Task: estimate the PET-OMAD-S (machine-learned potential) result for TlPt₅ in Cmmm, orthorhombic.
Answer: atomic volume 15.9 Å³ per atom

Q: What does DFT (r2SCAN) give for TiSiC₂ in P3m1, trigonal (at a pressure of 3 GPa)?
A: The atomic volume is 11.5 Å³ per atom.

Q: What does optPBE-vdW give for SiSbSe₃ in R3̄, rhombohedral?
A: The atomic volume is 27.8 Å³ per atom.

Task: estimate the DFT (r2SCAN) result for PtRhRu₄ in P6̄m2, hexagonal.
Answer: atomic volume 13.9 Å³ per atom

Q: What does HISS give for Ga₂FeSi in P6₃/mmc, hexagonal (biaxially strained by -2.4% in the (0001) plane)?
A: The atomic volume is 12.5 Å³ per atom.

Q: What does r²SCAN+D3(BJ) give for MoW3S12 in P4?
A: The atomic volume is 23.9 Å³ per atom.

Q: What does DFT (PBEsol) give for BaAgSeF in P4/nmm (+2% uniaxial strain along [100])?
A: The atomic volume is 21.6 Å³ per atom.

Q: What does rev-vdW-DF2 give for SrAuSi in P-6m2?
A: The atomic volume is 24.4 Å³ per atom.

Q: What does DFT (LDA) give for antiperovskite SnBa₃O?
A: The atomic volume is 30.7 Å³ per atom.
When it is measured, the volume is 32.34 Å³/atom (diffraction).

Q: What does hybrid DFT (HSE06) give for Cd₂Cs₃Cl₇ in I4/mmm, tetragonal?
A: The atomic volume is 32.4 Å³ per atom.

Task: estimate the DFT (PBEsol) result for HgSn₂Pb₃Te₆ in C2/m, monoclinic.
Answer: atomic volume 31.5 Å³ per atom

Task: estimate the r²SCAN+rVV10 result for ReWTeSe₃ in Pmn2₁, orthorhombic.
Answer: atomic volume 21.9 Å³ per atom

Q: What does DFT (r2SCAN) give for SrCu4Ag in F-43m?
A: The atomic volume is 16.0 Å³ per atom.

Q: What does DFT (r2SCAN) give for Co₂MnCrTa₂ in C2/m, monoclinic (remark: doubtful: the cells may be in different spin or electronic states, so their differences needn't come from the stated change)?
A: The atomic volume is 13.2 Å³ per atom.

Task: estimate the DFT (PBEsol) result for PbSe₂ (lead diselenide) in I4/mcm, tetragonal (+0.75% [100] uniaxial strain).
Answer: atomic volume 26.2 Å³ per atom

Task: estimate the DFT (PBEsol) result for MoBaS₄ in I4₁/a, tetragonal.
Answer: atomic volume 27.2 Å³ per atom

Q: What does DFT (r2SCAN) give for Be₃Sr₃SbAs₂H₃ in R3, rhombohedral?
A: The atomic volume is 17.3 Å³ per atom.

Task: estimate the rev-vdW-DF2 result for ZrS₃ (zirconium trisulphide) in P2₁/m, monoclinic.
Answer: atomic volume 20.8 Å³ per atom

Task: estimate the DFT (PBEsol) result for SnCs₂BrCl₃I₂ in Fmm2, orthorhombic (biaxially strained by +2% in the (100) plane).
Answer: atomic volume 36.2 Å³ per atom

Task: estimate the DFT (r2SCAN) result for SbGa₃N₃As in P3m1, trigonal.
Answer: atomic volume 16.3 Å³ per atom

Q: What does DFT (r2SCAN) give for Sc3YAl8 in P3m1?
A: The atomic volume is 18.5 Å³ per atom.

Q: What does vdW-DF2 give for ZnAgLi₂ in P4/mmm, tetragonal (at a pressure of 6 GPa) (remark: doubtful: it relaxed to a cell whose proportions differ from the given one's by over 8%)?
A: The atomic volume is 14.5 Å³ per atom.

Q: What does DFT (PBEsol) give for TiHfN₂S in I4mm, tetragonal?
A: The atomic volume is 18.0 Å³ per atom.

Task: estimate the DFT (r2SCAN) result for Ca4NPTe in Cmcm.
Answer: atomic volume 24.1 Å³ per atom